Computed values

- delafossite copper scandium oxide (R$\bar{3}$m, No. 166): GGA-PBEsol shear modulus (Hill average) 46.25 GPa, Young's modulus (Hill average) 125.7 GPa, elastic constant C11 217.6 GPa, elastic constant C12 72.20 GPa, elastic constant C13 108.7 GPa
- ZrPtGe (F-43m), +2% biaxial strain in the (111) plane: GGA-PBEsol shear modulus (Hill average) 61.29 GPa, Young's modulus (Hill average) 160.8 GPa, energy relative to the unstrained cell 12.51 meV/atom, mean in-plane stress, positive in tension 5.373 GPa, Poisson's ratio (Hill average) 0.312
- c-boron nitride, at 20 GPa: GGA-PBE shear modulus (Hill average) 416.4 GPa, Young's modulus (Hill average) 951.4 GPa, elastic constant C11 870.3 GPa, elastic constant C12 229.8 GPa, elastic constant C44 496.4 GPa [experiment: BN (F-43m) at ambient pressure: C11 820 GPa, C12 190 GPa; BN (cubic, F-43m) at ambient pressure: shear modulus 409 GPa (isotropic average), Young's modulus 850 GPa (ceramic, 298 K), C44 480 GPa]
- rhombohedral K4ZnAsP (R3m, #160): PET-OMAD-S (machine-learned potential) shear modulus (Hill average) 7.33 GPa, Young's modulus (Hill average) 19.20 GPa, highest zone-centre vibration of the computed cell 395.4 cm⁻¹, energy of mixing from K4ZnP2 and K4ZnAs2 in the R-3m structure 0.849 meV/atom, Poisson's ratio (Hill average) 0.309, longitudinal speed of sound in a polycrystal 3.423 km/s
- cubic BAs (F-43m), +2.4% biaxial strain in the (110) plane: GGA-PBEsol shear modulus (Hill average) 119.7 GPa, Young's modulus (Hill average) 268.4 GPa, energy relative to the unstrained cell 16.62 meV/atom, mean in-plane stress, positive in tension 7.883 GPa, Poisson's ratio (Hill average) 0.121 [experiment: unstrained BAs (cubic, F-43m): Young's modulus 388 GPa (single crystal), Poisson's ratio 0.22; unstrained BAs (zinc blende, F-43m): shear modulus 128 GPa (single crystal, from measured elastic constants)]
- OsSi (osmium monosilicide) (Pm$\bar{3}$m, No. 221): PET-OMAD-S (machine-learned potential) shear modulus (Hill average) 134.8 GPa, Young's modulus (Hill average) 349.7 GPa, elastic constant C11 494.9 GPa, elastic constant C12 182.0 GPa, elastic constant C44 122.1 GPa, Poisson's ratio (Hill average) 0.296
- Ca$_2$PI (R$\bar{3}$m, No. 166): GGA-PBEsol shear modulus (Hill average) 23.16 GPa, Young's modulus (Hill average) 57.42 GPa, elastic constant C11 76.16 GPa, elastic constant C12 21.35 GPa, elastic constant C13 20.48 GPa
- TiSiC$_2$ (P$\bar{4}$m2, No. 115): PET-MAD-S 1.6 (machine-learned potential) shear modulus (Hill average) 81.90 GPa, Young's modulus (Hill average) 214.8 GPa, elastic constant C11 359.4 GPa, elastic constant C12 71.21 GPa, elastic constant C13 142.1 GPa, elastic constant C33 276.3 GPa
- ordered In$_{0.75}$Ga$_{0.25}$N (P$\bar{4}$m2, No. 115): GGA-PBEsol shear modulus (Hill average) 61.30 GPa, Young's modulus (Hill average) 161.2 GPa, elastic constant C11 246.9 GPa, elastic constant C12 64.03 GPa, elastic constant C13 123.0 GPa, elastic constant C33 195.7 GPa
- hexagonal lanthanum oxysulphide (P$\bar{3}$m1, No. 164): PET-OMAD-S (machine-learned potential) shear modulus (Hill average) 41.69 GPa, Young's modulus (Hill average) 108.9 GPa, elastic constant C11 162.4 GPa, elastic constant C12 69.90 GPa, elastic constant C13 58.12 GPa, elastic constant C33 149.8 GPa
- RuHf$_2$C (P6$_3$/mmc, No. 194): MACE-MPA-0 (machine-learned potential) shear modulus (Hill average) 73.74 GPa, Young's modulus (Hill average) 192.5 GPa, elastic constant C11 271.0 GPa, elastic constant C12 100.5 GPa, elastic constant C13 99.53 GPa, elastic constant C33 349.4 GPa
- CdCl$_2$ (cadmium dichloride) (Pnnm, No. 58), same cell size and shape as CaCl$_2$: GGA-PBEsol (remark: doubtful: a control may not isolate what it is meant to, or may not be quite as described) shear modulus (Hill average) 7.43 GPa, Young's modulus (Hill average) 19.38 GPa
- Cd2STe (P-4m2), +1.5% biaxial strain in the (001) plane: GGA-PBEsol shear modulus (Hill average) 14.99 GPa, Young's modulus (Hill average) 40.72 GPa, elastic constant C11 75.42 GPa, elastic constant C12 29.98 GPa, elastic constant C13 41.65 GPa
- MgO (magnesium monoxide): PET-OMAD-S (machine-learned potential) shear modulus (Hill average) 126.8 GPa, Young's modulus (Hill average) 302.3 GPa, elastic constant C11 295.9 GPa, elastic constant C12 97.24 GPa, elastic constant C44 149.3 GPa, Poisson's ratio (Hill average) 0.192 [experiment: shear modulus 128 GPa (recommended reference value G0, fully dense), Young's modulus 320 GPa (cubic), C11 294 GPa (periclase, single crystal, 298 K), C12 96 GPa, C44 148 GPa (periclase, single crystal, 298 K), Poisson's ratio 0.18 (295 K, Voigt-Reuss-Hill average of measured elastic constants)]
- ZnBeS$_2$ (R3m, No. 160): GGA-PBEsol shear modulus (Hill average) 45.02 GPa, Young's modulus (Hill average) 115.0 GPa, elastic constant C11 149.1 GPa, elastic constant C12 54.01 GPa, elastic constant C13 47.99 GPa
- AlCuNi (P3m1, No. 156): EAM (force field) (remark: doubtful: it relaxed to a cell whose proportions differ from the given one's by over 8%) shear modulus (Hill average) 24.65 GPa, Young's modulus (Hill average) 65.87 GPa, elastic constant C11 109.5 GPa, elastic constant C12 48.81 GPa, elastic constant C13 38.94 GPa, elastic constant C33 131.0 GPa
- 2H graphite (carbon): rev-vdW-DF2 shear modulus (Hill average) 111.7 GPa, Young's modulus (Hill average) 272.2 GPa, elastic constant C11 1055 GPa, elastic constant C12 199.0 GPa, elastic constant C13 -4.39 GPa, elastic constant C33 43.95 GPa [experiment: shear modulus 9.7 GPa (graphite, polycrystal, 298 K, isotropic graphite, extrapolated to zero porosity), Young's modulus 1000 GPa (graphite, single crystal, whisker, tensile along whisker axis), C11 1060 GPa (graphite, 298 K, highly ordered pyrolytic graphite, in air), C12 180 GPa (graphite, 300 K), C13 15 GPa (graphite, single crystal, 293 K), C33 35 GPa (graphite, polycrystal, HOPG, fast-neutron irradiated, ultrasonic)]
- InN (indium mononitride): GGA-PBEsol shear modulus (Hill average) 53.95 GPa, Young's modulus (Hill average) 142.8 GPa, elastic constant C11 214.3 GPa, elastic constant C12 106.3 GPa, elastic constant C13 88.13 GPa, elastic constant C33 221.5 GPa [experiment: C12 104 GPa (298 K); InN (P63mc): C11 225 GPa (film, grazing-incidence inelastic x-ray scattering), C13 108 GPa (film, grazing-incidence inelastic x-ray scattering), C33 265 GPa (film, grazing-incidence inelastic x-ray scattering)]
- Ru$_3$NbTa$_2$ (P4/mmm, No. 123): PET-OMAD-S (machine-learned potential) shear modulus (Hill average) 66.24 GPa, Young's modulus (Hill average) 181.0 GPa, elastic constant C11 326.3 GPa, elastic constant C12 125.1 GPa, elastic constant C13 209.4 GPa, elastic constant C33 305.4 GPa
- CsNaCl2 (P4/mmm): GGA-PBEsol shear modulus (Hill average) 8.20 GPa, Young's modulus (Hill average) 21.28 GPa, highest zone-centre vibration of the computed cell 174.9 cm⁻¹, Poisson's ratio (Hill average) 0.298, longitudinal speed of sound in a polycrystal 3.221 km/s, transverse speed of sound in a polycrystal 1.727 km/s
- Ti3CdN (Pm-3m): PET-OMat-S (machine-learned potential) shear modulus (Hill average) 69.09 GPa, Young's modulus (Hill average) 179.3 GPa, elastic constant C11 245.9 GPa, elastic constant C12 98.64 GPa, elastic constant C44 66.20 GPa, Poisson's ratio (Hill average) 0.298
- Cd$_2$CaAs$_2$ (P$\bar{3}$m1, No. 164): GGA-PBEsol shear modulus (Hill average) 31.91 GPa, Young's modulus (Hill average) 80.48 GPa, elastic constant C11 110.0 GPa, elastic constant C12 39.74 GPa, elastic constant C13 30.82 GPa
- ordered Na$_{1.75}$Li$_{0.25}$Se (P$\bar{4}$3m, No. 215): PET-OMAD-S (machine-learned potential) shear modulus (Hill average) 13.89 GPa, Young's modulus (Hill average) 35.28 GPa, highest zone-centre vibration of the computed cell 253.0 cm⁻¹, energy of mixing from Li2Se and Na2Se in the Fm-3m structure 18.83 meV/atom, Poisson's ratio (Hill average) 0.270, longitudinal speed of sound in a polycrystal 4.058 km/s
- 2H-carborundum (P6$_3$mc, No. 186), biaxial ε$_∥$ = +3%, (10$\bar{1}$0) plane: GGA-PBEsol shear modulus (Hill average) 175.3 GPa, Young's modulus (Hill average) 397.6 GPa, energy relative to the unstrained cell 29.99 meV/atom, mean in-plane stress, positive in tension 14.99 GPa, Poisson's ratio (Hill average) 0.134 [experiment: unstrained SiC (6H, P63mc): Poisson's ratio 0.17; unstrained SiC (phase not stated): shear modulus 179 GPa (ceramic, 293 K, sintered), Young's modulus 440 GPa (298 K)]
- rock-salt barium monosulfide (Fm$\bar{3}$m, No. 225): MACE-MPA-0+D3(BJ) (machine-learned potential) shear modulus (Hill average) 26.63 GPa, Young's modulus (Hill average) 66.88 GPa, elastic constant C11 99.49 GPa, elastic constant C12 18.72 GPa, elastic constant C44 20.03 GPa, Poisson's ratio (Hill average) 0.256
- Sr2SeS (P4/mmm): PET-OMAD-S (machine-learned potential) shear modulus (Hill average) 29.38 GPa, Young's modulus (Hill average) 73.40 GPa, highest zone-centre vibration of the computed cell 184.0 cm⁻¹, energy of mixing from SrS and SrSe in the Fm-3m structure 13.10 meV/atom, Poisson's ratio (Hill average) 0.249, longitudinal speed of sound in a polycrystal 4.569 km/s
- AlN (aluminium nitride), ε_[11$\bar{2}$0] = -2.25%, uniaxial: GGA-PBEsol shear modulus (Hill average) 119.8 GPa, Young's modulus (Hill average) 302.3 GPa, energy relative to the unstrained cell 5.518 meV/atom, uniaxial stress, positive in tension -7.536 GPa, Poisson's ratio (Hill average) 0.262 [experiment: unstrained AlN (P63mc): shear modulus 130 GPa (polycrystal, ultrasonic), Young's modulus 330 GPa (substrate ceramic), Poisson's ratio 0.25 (ceramic, hot-pressed)]
- rock-salt RbBr (Fm-3m): GGA-PBEsol shear modulus (Hill average) 6.95 GPa, Young's modulus (Hill average) 17.89 GPa, elastic constant C11 33.57 GPa, elastic constant C12 4.16 GPa, elastic constant C44 3.99 GPa [experiment: shear modulus 6.5 GPa (298 K, Hill average of single-crystal elastic constants, ultrasonic), Young's modulus 16.71 GPa (NaCl structure, polycrystal, 298 K, Voigt-Reuss-Hill average of single-crystal constants, from single-crystal elastic constants), C11 31.7 GPa (single crystal, 298 K, adiabatic), C12 5 GPa (295 K), C44 3.84 GPa (NaCl type, single crystal, 298 K, adiabatic)]
- Ti3HfCN3 (P4mm): GFN1-xTB (tight binding) shear modulus (Hill average) 120.7 GPa, Young's modulus (Hill average) 307.2 GPa, elastic constant C11 419.3 GPa, elastic constant C12 151.3 GPa, elastic constant C13 129.8 GPa, elastic constant C33 375.1 GPa
- ordered Mg$_{0.5}$Cd$_{0.5}$Te (Cm, No. 8): GGA-PBEsol shear modulus (Hill average) 12.14 GPa, Young's modulus (Hill average) 32.97 GPa, highest zone-centre vibration of the computed cell 261.3 cm⁻¹, energy of mixing from CdTe and MgTe in the P63mc structure 2.554 meV/atom, Poisson's ratio (Hill average) 0.358, longitudinal speed of sound in a polycrystal 3.376 km/s
- ordered CdTe$_{0.5}$Se$_{0.5}$ (P$\bar{4}$m2, No. 115): GGA-PBEsol shear modulus (Hill average) 14.60 GPa, Young's modulus (Hill average) 39.66 GPa, highest zone-centre vibration of the computed cell 173.3 cm⁻¹, energy of mixing from CdTe and CdSe in the F-43m structure 13.54 meV/atom, Poisson's ratio (Hill average) 0.358, longitudinal speed of sound in a polycrystal 3.388 km/s
- ordered Sc$_{0.5}$In$_{0.5}$N (R$\bar{3}$m, No. 166): PET-OMAD-S (machine-learned potential) shear modulus (Hill average) 102.8 GPa, Young's modulus (Hill average) 258.6 GPa, elastic constant C11 353.4 GPa, elastic constant C12 110.0 GPa, elastic constant C13 87.65 GPa, elastic constant C33 328.9 GPa